DFT-HSE06 predicts that CdSc₂O₄ (P4̄2m) has a lowest zone-center optical phonon frequency (negative if imaginary) of 110.7 cm-1.
DFT-r2SCAN gives RbCdInBr₆ (P312) (with the lattice vectors of RbCdInCl₆) a static dielectric constant ε0 of 6.8.
DFT-PBEsol predicts that AgZn₂AlS₃O (Cm) has a vt (polycrystal) of 2.474 km s⁻¹ and a Debye temperature ΘD from the average sound velocity of 317.7 K.
DFT-HSE06 gives Cr₂Co (Fd3̄m) ((111) biaxial strain, ε = -0.5%) a mean atomic volume of 10.9 Å3/atom.
DFT-PBEsol gives Ta₂C (tantalum hemicarbide) (P3̄1m) a mean atomic volume of 13.6 Å3/atom. As measured, Ta2C (P-3m1) has a volume of 13.77 Å³/atom (293 K, diffraction).
PET-MAD-S 1.6 (machine-learned potential) predicts that In3Al (Cmmm) has an E_f of 0.14 eV atom⁻¹.
SevenNet-l3i5 (machine-learned potential) predicts that MgZrPd₂ (P4/mmm) has a lowest zone-center optical phonon frequency (negative if imaginary) of 72.35 cm-1.
DFT-PBEsol gives MgLaCu (P4/nmm) an electrical resistivity at 300 K of 64.5 μΩ·cm.